DFT results

orthorhombic perovskite sodium magnesium trifluoride (001), 5.3 Å slab; r2SCAN; electron affinity 1.63 eV
ordered Cs<sub>0.5</sub>Rb<sub>0.5</sub>O in Imm2, #44; PBEsol; cell length a 4.211 angstrom; b-axis lattice constant 6.192 angstrom; c 7.226 angstrom
ordered LaI<sub>1.5</sub>Br<sub>1.5</sub> in P3, #143, neutral O interstitial, 24-atom supercell, referenced to the pure elements; SevenNet-0 (machine-learned potential); formation enthalpy -1.46 eV
ScGaAl2O6 in Pm; MACE-MPA-0 (machine-learned potential); average volume per atom 10.8 Å³ per atom
zinc tin trioxide (001) in C2/m, #12, 17.6 Å slab; PBEsol; average nearest-neighbor distance 1.949 angstrom; vertical distance between the film's topmost and bottommost nuclei 16.43 angstrom; minimum nearest-neighbour distance 1.867 angstrom
Mo3Al5 in Pmmm, Nb substituting for Mo (next to 8 Al and 4 Mo), 8.33% Nb; PBE; electronic density of states near the Fermi level (within about 0.4 eV) 0.616 states/eV per atom
AgCuAs₂Te₂ in Pmn2₁, no. 31, selenium substituting for tellurium (Se_Te) (next to 3 Ag and 1 As), sublattice concentration 1/8; PET-OMat-S (machine-learned potential); energy of substitution -0.21 eV
rubidium hexafluorozirconate in P-3m1, #164; PET-MAD-S 1.6 (machine-learned potential); average volume per atom 17.2 Å³ per atom [lab value: volume 17.60 Å³/atom (diffraction)]
MgLiBi in F-43m, (110) surface, 9.2 Å film; PBEsol (remark: doubtful: the cells may differ in a second way, such as a distortion that only some of them made, so their differences needn't come from the stated change); electron affinity 3.35 eV
CoNiCu in P3m1, #156; r2SCAN; magnetic moment 0.83 μB per atom
IrPtSi<sub>2</sub> in Pmn2<sub>1</sub>, #31; PET-OMat-S (machine-learned potential); E<sub>form</sub> -0.73 eV/atom
ordered Hf<sub>0.5</sub>Zr<sub>2.5</sub>N<sub>4</sub> in R-3m, #166; revPBE; electron band mass 0.27 m_e
roquesite (copper indium disulfide), (110) slab, 5.8 Å slab; r2SCAN; average nearest-neighbor distance 2.286 angstrom; vertical distance between the film's topmost and bottommost nuclei 4.253 angstrom; minimum nearest-neighbour distance 2.207 angstrom
Ni<sub>3</sub>Sn<sub>2</sub>Sb<sub>2</sub> (001) in C2/m, #12, 5.1 Å slab; PBEsol; average nearest-neighbor distance 2.520 angstrom; vertical distance between the film's topmost and bottommost nuclei 3.018 angstrom; minimum nearest-neighbour distance 2.495 angstrom
Nb<sub>2</sub>Cr<sub>2</sub>CN in P4mm, #99, substitutional Cl impurity at the N site, sublattice concentration 1/4; WC; electronic density of states near the Fermi level (within about 0.4 eV) 0.528 states/eV per atom
ordered ZnSe<sub>0.2</sub>Te<sub>0.8</sub> in Imm2, #44; PBEsol; average volume per atom 26.6 Å³ per atom
GaGe2SbTe5 in P3m1; rVV10; electronic density of states near the Fermi level (within about 0.4 eV) 0.388 states/eV per atom
NbMo<sub>2</sub> (100) in Fmmm, #69, 8.0 Å slab; PBE; electron work function 3.95 eV
tetratantalum hafnium pentacarbide in C2/m, #12, neutral C vacancy (next to 6 Ta), 30-atom supercell, referenced to the pure elements; MACE-MPA-0 (machine-learned potential); formation enthalpy 0.66 eV
hexagonal graphite (carbon); LDA (remark: without LO-TO splitting); top zone-centre optical mode 1612 1/cm [lab value: highest zone-centre phonon 1588 cm⁻¹ (hexagonal graphite, 298 K, E1u mode, infrared-active, infrared reflectance)]
Co<sub>2</sub>NiSi<sub>6</sub> in P-3m1, #164, substitutional Ge impurity at the Si site (next to 4 Co), sublattice concentration 1/24; LDA; electronic density of states near the Fermi level (within about 0.4 eV) 0.260 states/eV per atom
Sc<sub>2</sub>InN<sub>3</sub> (10-10) in P-3m1, #164, 11.1 Å slab; PBEsol; electron affinity 3.41 eV
1T-hafnium(IV) selenide in P-3m1, #164, freestanding sheet, 1-layer; LDA; electron affinity 5.24 eV
Mg<sub>4</sub>Ag<sub>3</sub>Au in Im-3m, #229; PET-MAD-S 1.6 (machine-learned potential); modulus of rigidity (Hill average) 31.13 GPa; aggregate Young's modulus Y (VRH) 81.79 GPa; largest normal-mode wavenumber at the simulation cell's Brillouin-zone center 255.5 1/cm; E<sub>mix</sub> (ref. MgAu and MgAg, both Pm-3m) -16.99 meV per atom; ν<sub>H</sub> 0.314; aggregate compressional wave velocity V<sub>P</sub> 3.981 km/s
ordered PtGe<sub>0.25</sub>Si<sub>0.75</sub> in Pmc2<sub>1</sub>, #26, neutral interstitial Pt, 32 atoms/cell; PBE; maximum host-atom displacement 0.514 angstrom
2H-SiC in P63mc, under -0.75% of biaxial strain in the (0001) plane; LDA (VWN); calculated largest eigenvalue gap in the neighborhood of the Fermi level 2.047 eV; calculated occupied-unoccupied gap 2.047 eV [lab value: unstrained SiC (2H, P63mc): band gap 3.2 eV]
AuBiTe<sub>4</sub> in P2/m, #10, neutral Te vacancy (3-fold site), 24-atom supercell, referenced to the pure elements; PBEsol; formation enthalpy 0.86 eV
ZrTiSe<sub>3</sub>Te in Pm, #6, freestanding sheet, 1-layer; LDA (remark: doubtful); electron work function 5.24 eV
SnSi<sub>4</sub>C<sub>2</sub>Ge<sub>3</sub> in Cm, #8; AM05; electronic density of states near the Fermi level (within about 0.4 eV) 0.068 states/eV per atom
BaTaO<sub>3</sub> in Pm-3m, #221, substitutional Sr impurity at the Ba site, sublattice concentration 1/8; PBE (remark: doubtful); electronic density of states near the Fermi level (within about 0.4 eV) 0.265 states/eV per atom
ordered Mo<sub>0.75</sub>W<sub>0.25</sub>S<sub>2</sub>, freestanding sheet; PBE; ionization energy 5.87 eV
Na<sub>2</sub>BrF in P4/mmm, #123; rSCAN; calculated smallest valence-to-conduction band gap at the same k-point 5.193 eV